Calculated properties

| formula | space group | case | method | remark | cell volume per atom [Å3/atom] | experiment |
|---|---|---|---|---|---|---|
| InAlO3 | R32 | -3% (0001) biaxial strain | PET-MAD-S 1.6 (machine-learned potential) | - | 10.2 | - |
| rock-salt AgCl | Fm-3m | - | DFT-r2SCAN | - | 21.4 | volume = 21.33 Å³/atom (diffraction) |
| Hg2SeTe | P3m1 | - | PBE+D3(BJ) | - | 32.7 | - |
| Y2ScInN4 | R3m | - | MACE-MPA-0 (machine-learned potential) | - | 13.5 | - |
| WGeSi | Cm | -0.8% uniaxial strain along [001] | DFT-PBEsol | - | 14.1 | - |
| InB7N8 | Amm2 | pressure: 4 GPa | rev-vdW-DF2 | - | 9.2 | - |
| Zn2SeTe | P-4m2 | - | DFT-PBEsol | - | 25.1 | - |
| GeSb2Te4 | R-3m | +2% uniaxial strain along [1-100] | SevenNet-l3i5 (machine-learned potential) | - | 30.8 | - |
| Ru2IrCo | P3m1 | +2% (0001) biaxial strain | DFT-PBE | - | 13.8 | - |
| Ba2Sr2MoRuO8 | Amm2 | +1% biaxial strain in the (001) plane | SevenNet-l3i5 (machine-learned potential) | - | 15.6 | - |
| CuNbO3 | R-3c | at 6 GPa | DFT (LDA) | - | 10.4 | CuNbO3 (C2/m) at ambient pressure: volume = 13.54 Å³/atom (diffraction) |
| ZrHf4N5 | Immm | - | DFT-PBEsol | - | 11.4 | - |
| BaGe | Cmcm | -1% uniaxial strain along [001] | DFT-PBE | - | 33.7 | unstrained BaGe (Cmcm): volume = 32.45 Å³/atom (diffraction) |
| SnSi3C2Ge2 | P3m1 | - | GFN1-xTB (tight binding) | - | 16.5 | - |
| WMoAs2I2 | P-6m2 | - | DFT (LDA) | - | 20.6 | - |
| Ga8Te2Se3S3 | Cm | - | r²SCAN+D3(BJ) | - | 24.9 | - |
| B2 ruthenium monoaluminide | - | - | DFT-r2SCAN | - | 13.3 | volume = 13.39 Å³/atom (diffraction) |
| Ge7Sn3 | Imm2 | - | SevenNet-l3i5 (machine-learned potential) | - | 26.9 | - |
| InNaO | P4/mmm | - | DFT-PBE | - | 17.5 | - |
| MgZnO2 | P3m1 | - | MACE-MPA-0 (machine-learned potential) | - | 12.3 | - |
| Nb3VC2N2 | Cm | - | PET-OMat-S (machine-learned potential) | - | 10.9 | - |
| Ba2HfZrO6 | P4/mmm | - | DFT-PBEsol | - | 14.5 | - |
| indium metal (In) | I4_1/amd | - | DFT-PBE | - | 28.7 | In (I4/mmm): volume = 26.02 Å³/atom (diffraction) |
| KMnP | P4/nmm | - | DFT-PBE | not the ground state | 25.6 | volume = 22.77 Å³/atom (diffraction) |